Within PET-OMat-S (machine-learned potential), TaRuNiAl in F-43m (remark: without LO-TO splitting) is found to have a top zone-centre optical mode of 286 cm^-1. Within MACE-MPA-0 (machine-learned potential), Sc4As3Se in Cmmm (lattice fixed to that of Sc4Sb3Se) (remark: without LO-TO splitting) is found to have a top zone-centre optical mode of 203 cm^-1. Within PET-MAD-S 1.6 (machine-learned potential), C11b MoGe2 ([100] axis strained uniaxially by -2.4%) (remark: without LO-TO splitting) is found to have a top zone-centre optical mode of 250 cm^-1. ZrSe3 in P2_1/m ([010] axis strained uniaxially by +2%) was studied in rVV10 (remark: without LO-TO splitting), where its top zone-centre optical mode equals 272 cm^-1. Experiment gives unstrained ZrSe3 (monoclinic quasi-1D ZrSe3, P21/m) a highest zone-centre phonon of 302 cm⁻¹ (300 K, Raman scattering). Sn5GeSi4C2 in Cm (+1% biaxial strain in the (001) plane) was studied in PBEsol (remark: without LO-TO splitting), where its top zone-centre optical mode equals 771 cm^-1. CuAlTe2 in R-3m was studied in MACE-MPA-0 (machine-learned potential) (remark: without LO-TO splitting), where its top zone-centre optical mode equals 223 cm^-1. Within HSE06, Rb2SeBr4 in I4/mmm (remark: without LO-TO splitting) is found to have a top zone-centre optical mode of 165 cm^-1. Within HSE06+D3(BJ), TiHfS4 in P-6m2 (remark: without LO-TO splitting) is found to have a top zone-centre optical mode of 401 cm^-1.